| Compound | Space group | System | Method | Remark | Result | lab value |
|---|---|---|---|---|---|---|
| MgAu | R-3m | - | GGA-PBEsol | - | energy of formation -0.36 eV/atom | - |
| chromium(II) orthosilicate (Cr2SiO4) | Fddd | uniaxially strained by -1.5% along [001] | GGA-PBE | - | volume 11.3 Å³/atom | unstrained Cr2SiO4 (Fddd): volume = 10.89 Å³/atom (diffraction) |
| Ca2P | R-3m | - | PBE+D3(BJ) | - | density of states within about 0.2 eV of the Fermi level 0.686 states/eV per atom; mean Fermi velocity 2.774 10⁵ m/s | - |
| Ni2GeSi | Pmm2 | +2% biaxial strain in the (001) plane, other dimensions held | GGA-PBEsol | - | mean distance to the nearest neighbour 2.345 Å; shortest distance from Ni to its first shell of neighbours 2.317 Å; longest distance from Ni to its first shell of neighbours 2.741 Å | - |
| KLiTaNbO6 | R3 | - | GGA-PBEsol | - | lattice constant a 5.557 Å; lattice constant c 13.94 Å; density 5.556 g/cm³; mean distance to the nearest neighbour 1.993 Å | - |
| Si8C7Ge | Pm | - | PET-OMAD-S (machine-learned potential) | - | energy of formation -0.05 eV/atom | - |
| VNbSe4 | Cmmm | - | r²SCAN | - | density of states within about 0.2 eV of the Fermi level 0.516 states/eV per atom; spin polarisation near the Fermi level 55.94 %; largest spin moment on one atom 1.535 μB | - |
| cupric fluoride (CuF2) | P4_2/mnm | (001) in-plane biaxial strain of -1.2% | MACE-MPA-0 (machine-learned potential) | - | volume 11.6 Å³/atom | unstrained CuF2 (P21/c): volume = 11.45 Å³/atom (diffraction) |
| B2NP | P-4m2 | - | GGA-PBE | without LO-TO splitting | top optical phonon 896 cm-1 | - |
| NbOBrI | - | 2D form | GGA-PBE | - | hole mass (harmonic mean over directions) 3.853 m_e | - |
| Pb3HfF10 | Pmmm | - | GGA-PBE | doubtful | hole mass (harmonic mean over directions) 1.905 m_e | - |
| TaHfSi2 | Pmmn | - | GGA-PBEsol | - | energy of formation -0.42 eV/atom | - |
| Cu3PAs | P-6m2 | - | PBE+D3 | - | energy of formation 0.22 eV/atom | - |
| PdNiGe | P4/nmm | (001) in-plane biaxial strain of -1.5% | PW91 | - | density of states within about 0.2 eV of the Fermi level 0.173 states/eV per atom | - |
| rutile-type zirconium dioxide | P4_2/mnm | - | GGA-PBE | - | volume 13.1 Å³/atom | ZrO2 (P21/c): volume = 11.72 Å³/atom (diffraction) |
| C54 TiSi2 | Fddd | +1.5% uniaxial strain along [100] | MACE-MPA-0 (machine-learned potential) | - | energy relative to the unstrained cell 2.291 meV/atom; uniaxial stress, positive in tension 3.455 GPa | - |